Calculated properties

Li₂ZnSi [F-43m, #216]
functional: r2SCAN
density: 3.299 g/cm³
mean distance to the nearest neighbour: 2.599 Å
lattice constant a: 6.001 Å
mean distance from the Zn site to its 8 nearest neighbours: 2.599 Å

CsRbCdZn2O4 [Cm]
functional: r2SCAN
lattice constant a: 14.01 Å
lattice constant b: 3.440 Å
lattice constant c: 6.552 Å
density: 5.773 g/cm³
mean distance to the nearest neighbour: 2.227 Å
β of the conventional cell: 106.7 °

Pt₂Te [P6₃/mmc, #194], +4.5% [1-100] uniaxial strain, lateral dimensions fixed
functional: r2SCAN
density of states within about 0.2 eV of the Fermi level: 0.504 states/eV per atom
energy relative to the unstrained cell: 24.28 meV/atom
uniaxial stress, positive in tension: 8.514 GPa

L12 HfPt₃
functional: SevenNet-0 (machine-learned potential)
volume: 16 Å³/atom
measured: HfPt3 (P63/mmc): volume 15.83 Å³/atom (diffraction)

Pt₂AuAg₃ [P4/mmm, #123], under an applied pressure of 3 GPa
functional: r2SCAN
lattice constant a: 2.795 Å
lattice constant c: 12.46 Å
density: 15.53 g/cm³
mean distance to the nearest neighbour: 2.795 Å
mean distance from the Ag site to its 12 nearest neighbours: 2.843 Å

NaAsS₂ [R-3m, #166]
functional: r2SCANh
calculated smallest direct gap: 2.413 eV
measured: NaAsS2 (P21/c): band gap 2.23 eV

V₂NSb [P6₃/mmc, #194], lattice fixed to that of V₂NAs
functional: HSE06
density of states within about 0.2 eV of the Fermi level: 0.783 states/eV per atom

NbMo₂SiC₄ [P3m1, #156]
functional: SevenNet-l3i5 (machine-learned potential)
remark: doubtful: it relaxed to a cell whose proportions differ from the given one's by over 8%
lowest optical phonon at the zone centre (negative if imaginary): 79.29 cm⁻¹

FePtNi [I4mm, #107], (110) in-plane biaxial strain of +0.8%
functional: PBEsol
remark: without LO-TO splitting
top optical phonon: 281 cm-1

NaRb2TlI6 [R-3]
functional: PBEsol
elastic constant C11: 20.09 GPa
elastic constant C12: 12.82 GPa
elastic constant C13: 8.12 GPa
elastic constant C33: 13.41 GPa
elastic constant C44: -1.07 GPa

L12 Ni3Sn [Pm-3m]
functional: HSE12
remark: without LO-TO splitting
top optical phonon: 259 cm-1

AgCu [P4/mmm, #123]
functional: r2SCAN
remark: without LO-TO splitting
top optical phonon: 199 cm-1